Simulation summary

GLLB-SC gives fluorite-type barium chloride a hole mass (harmonic mean over directions) of 1.328 m_e. PBEsol gives Heusler MnNi2Si a lattice constant a of 5.629 Å, a density of 7.462 g/cm³ and a mean distance to the nearest neighbour of 2.438 Å. r²SCAN predicts that LaCeRu2Sn2 (P-6m2) has a density of states within about 0.4 eV of the Fermi level of 0.989 states/eV per atom. PBEsol gives ordered PbS0.25Se0.75 (P4/mmm) (-4.5% [001] uniaxial strain) a uniaxial stress, positive in tension of -8.056 GPa. PBE gives TiNbCu2 (Pmm2) (with the lattice vectors of TiVCu2) a mean distance to the nearest neighbour of 2.602 Å and a mean distance from the Nb site to its 12 nearest neighbours of 2.677 Å. HSE06@PBE predicts that cristobalite-type BPO4 (I-4) (+2.25% biaxial strain in the (001) plane, other dimensions held) has a calculated smallest direct gap of 9.471 eV. Experiment gives CuInO2 (R-3m) at ambient pressure a volume of 13.60 Å³/atom (diffraction). PBE predicts that CuInO2 (P3m1) (at 4 GPa) has a volume of 13.8 Å³ per atom. PBE gives a sheet of nickel(II) oxide (uniaxial ΔL/L0 = +0.8% along the in-plane direction orthogonal to a shortest lattice vector) a work function of 4.92 eV. rigid-ion Morse (force field) predicts that MgO (Fm-3m) (+2.4% biaxial strain in the (001) plane) has an energy relative to the unstrained cell of 10.00 meV/atom and a mean in-plane stress, positive in tension of 6.582 GPa. r²SCAN predicts that GeSi2C2Sn (Imm2) (-0.75% biaxial strain in the (010) plane) has a volume of 14.7 Å³ per atom. PBEsol predicts that spinel CdGa2O4 (Fd-3m) (+1% biaxial strain in the (001) plane) has a lowest optical phonon at the zone centre (negative if imaginary) of 125.9 cm⁻¹, a mean electronic relative permittivity of 4.622 and a long-wavelength refractive index (mean over directions) of 2.150. Experiment gives MgF2 (tetragonal, P42/mnm) a density of 3.177 g/cm³ (single crystal, 298 K). LDA gives pyrite-type magnesium fluoride a density of 3.601 g/cm³, a mean distance to the nearest neighbour of 1.986 Å, a lattice constant a of 4.862 Å and a shortest distance from Mg to another atom of 1.986 Å.